First-principles data

KBiS2 (R-3m) by HSE06@PBE → calculated lowest direct band-gap energy E_dir 2.445 eV [observed: KBiS2 (alloy, Fm-3m): band gap = 1.23 eV (diffuse reflectance)]
rocksalt ZnO (Fm-3m) by GLLB-SC → calculated band-gap energy 2.3 eV [observed: ZnO (wurtzite, P63mc): band gap = 3.35 eV (300 K, direct)]
tetragonal ordered Cs0.5Rb0.5Os2O6 (I-4m2), neutral V_O (site 2 of 2), pure-element reservoirs, 36-atom supercell by DFT-r2SCAN (remark: doubtful: it includes the strain energy of another functional's geometry) → E_form 3.0 eV
trigonal LuYO3 (P-3m1) by DFT-PBEsol → calculated maximum gap around the Fermi energy 4.211 eV, calculated gap between the highest occupied and lowest unoccupied levels 4.211 eV
trigonal ordered In0.75Ga0.25N (P3m1), neutral V_In (site 2 of 3), supercell size: 32 atoms by DFT-PBE → total spin moment per cell 2.998 μB, largest single-site spin moment (m_max) 0.476 μB
tetragonal SnMg2PCl3 (P4/mmm), Sb_Sn, 1 in every 4 substituted by DFT-PBE → unit cell dimension a 5.456 angstrom, length of lattice vector c 5.550 angstrom, average distance from the impurity site to the 6 nearest atoms 2.749 angstrom, change in cell volume per atom -0.507 %
rhombohedral ordered Sc0.75Al0.25N (R-3m) by PW91 (remark: doubtful: it includes the strain energy of another functional's geometry) → formation enthalpy -2.0 eV/atom
tetragonal ordered Mg0.5Zn0.5O (P-4m2) by DFT-PBE → calculated maximum gap around the Fermi energy 1.939 eV, calculated gap between the highest occupied and lowest unoccupied levels 1.939 eV [observed: Mg0.5Zn0.5O (alloy): band gap = 4.5 eV (film)]